Formula, Space group, System, Method, Remark, Result, experiment
SrRh2B2N, I4/mmm, at 10 GPa, LAK, -, density of states within about 0.2 eV of the Fermi level 0.217 states/eV per atom, -
AlB2-type ScZn₂, -, -, DFT-r2SCAN, -, "resistivity times mean free path, ρλ (in the basal plane) 12.84 10⁻¹⁶ Ω m²; resistivity times mean free path, ρλ (along c) 6.731 10⁻¹⁶ Ω m²", -
MgCd₄S₂Se₃, Imm2, +3% (001) biaxial strain, DFT-r2SCAN, -, lattice constant a 4.366 Å; lattice constant b 4.375 Å; lattice constant c 28.44 Å; density 4.738 g/cm³; mean distance to the nearest neighbour 2.583 Å; shortest distance from Cd to its first shell of neighbours 2.571 Å, -
LiLu₂O₃H, Immm, in the LiLa₂O₃H lattice, DFT-PBEsol, without LO-TO splitting, highest zone-center phonon frequency 1405 cm-1, -
Mg₄TeSe₃, Pm3̄m, +2% (111) biaxial strain, DFT-r2SCAN, -, lowest optical phonon at the zone centre (negative if imaginary) 58.31 cm⁻¹, -
Mo₂B, P3̄1m, -, DFT-PBEsol, -, volume 12.8 Å³/atom, Mo2B (I4/mcm): volume 12.15 Å³/atom (diffraction)
Ca₃Pd₂Au, P4/mmm, -, DFT-HSE06, -, density of states within about 0.2 eV of the Fermi level 0.357 states/eV per atom, -
Sr₂Sb₂O₂S₃, C2/m, -, DFT-PBEsol, -, mean electron effective mass 0.36 m_e, -
MgIr3, Imm2, at 6 GPa, DFT-PBEsol, -, calculated band gap 0.00 eV, -
Ga₅BSb₆, Pmm2, -, WC, doubtful: the gap is so narrow that the bands may be crossed or inverted, calculated smallest direct gap 0.046 eV, -
VMnAl2, F-43m, -, HISS, -, calculated band gap 0.37 eV, -
CaTlSeCl, R3m, -, rVV10, -, mean electron effective mass 1.20 m_e, -